HSE06 gives ZrTiRu4Ge2 [P4/mmm] an average volume per atom of 14.3 Å^3/atom.
r2SCAN+rVV10 predicts that nitrogen trifluoride [P63mc] has an average volume per atom of 13.5 Å^3/atom.
r2SCAN+rVV10 gives Re2AgB3 [P-3m1] an average volume per atom of 10.9 Å^3/atom.
LDA gives Ac2AsI2 [R-3m] an average volume per atom of 37.2 Å^3/atom.
r2SCAN+U gives Li6Mg3CrGe2O12 [P1] an average volume per atom of 10.9 Å^3/atom.
PBEsol predicts that Cs6ZnTl6Sn6 [R-3] has an average volume per atom of 39.6 Å^3/atom.
r2SCAN gives ScIrS3 [R-3] an average volume per atom of 18.6 Å^3/atom.
r2SCAN gives MgZnGe2As4 [P2221] an average volume per atom of 23.6 Å^3/atom.
rev-vdW-DF2 predicts that TlPb2BiAsF5 [R3m] (spin-unpolarized) has an average volume per atom of 21.9 Å^3/atom.
PBEsol predicts that Ru2Be3Ge [P4/mmm] has an average volume per atom of 11.0 Å^3/atom.
r2SCAN predicts that InSn2SbO8 [Immm] has an average volume per atom of 12.2 Å^3/atom.
LDA predicts that MgPdF6 [Pn-3] has an average volume per atom of 12.1 Å^3/atom. In the lab, MgPdF6 (R-3) shows a volume of 12.06 Å³/atom (diffraction).
r2SCAN gives ScMnCo4Al2 [R-3m] an average volume per atom of 12.2 Å^3/atom.
r2SCAN+rVV10 gives Sn2Sb [R-3m] an average volume per atom of 33.7 Å^3/atom.
r2SCAN predicts that Mg4Zr12C3N13 [R-3m] has an average volume per atom of 11.9 Å^3/atom.
r2SCAN+U gives Tl2NiMnO6 [P21/c] an average volume per atom of 11.0 Å^3/atom.
r2SCAN gives HfTe [P-6m2] an average volume per atom of 23.4 Å^3/atom.
r2SCAN predicts that HfZr5N4 [C2/m] has an average volume per atom of 14.5 Å^3/atom.
r2SCAN+rVV10 gives perrhenyl fluoride [P2/c] an average volume per atom of 13.5 Å^3/atom.
r2SCAN predicts that ZrNb7 [R-3m] has an average volume per atom of 18.6 Å^3/atom.
r2SCAN gives Zn2GeON2 [I-4m2] an average volume per atom of 11.4 Å^3/atom.
r2SCAN+rVV10 gives (OF2)(CF4) [Cm] an average volume per atom of 12.8 Å^3/atom.
r2SCAN+rVV10 predicts that BaLaThCu3Sb4 [I212121] has an average volume per atom of 24.4 Å^3/atom.
r2SCAN gives NaGaAlSnAs3 [R3m] an average volume per atom of 25.9 Å^3/atom.
r2SCAN gives K2BaYSe3I [P21/m] an average volume per atom of 34.6 Å^3/atom.
r2SCAN predicts that PtZn4 [Im-3m] has an average volume per atom of 18.7 Å^3/atom.
B3LYP predicts that CaGe3Se4 [Cc] has an average volume per atom of 28.1 Å^3/atom.
r2SCAN predicts that Na7Ca2Pd [P4/nmm] has an average volume per atom of 34.3 Å^3/atom.
r2SCAN predicts that In4Al3P7 [Imm2] has an average volume per atom of 23.3 Å^3/atom.
r2SCAN+rVV10 gives LuZnPO [R-3m] an average volume per atom of 15.6 Å^3/atom.
r2SCAN predicts that WTc [P42/mmc] has an average volume per atom of 15.3 Å^3/atom.
r2SCAN+rVV10 predicts that Rb7GaP8O24 [P1] has an average volume per atom of 15.9 Å^3/atom.